Computed values

1. rutile-type IrO2: GGA-PBE cell volume per atom 11 Å^3/atom; vs observed: volume 10.68 Å³/atom (diffraction)
2. K, (001)-oriented slab, thickness t ≈ 8 Å: PW91 near-Fermi-level density of states (DOS, window half-width ≈ 0.2 eV) 0.832 states/eV per atom
3. Mg3ZnF8 (Immm): r²SCAN frequency of the highest optical mode at Γ in the computed cell 524.0 1/cm, alloy formation enthalpy from the P42/mnm parent compounds MgF2 and ZnF2 1.328 meV per atom
4. Cl6CsNi2Rb (No. 187): r²SCAN+rVV10 magnetic moment 0.4 μ_B/atom